First-principles data

* orthorhombic antimony triselenide: r2SCAN+rVV10 compression modulus 26 GPa; vs observed: bulk modulus 30 GPa (powder, pressure-volume equation of state)
* Ga3AsS3 in Cm: r2SCAN+rVV10 compression modulus 55 GPa
* Er3Ru4Al12 in P6_3/mmc: r2SCAN compression modulus 134 GPa
* Sn2Sb in R-3m: r2SCAN+rVV10 compression modulus 40 GPa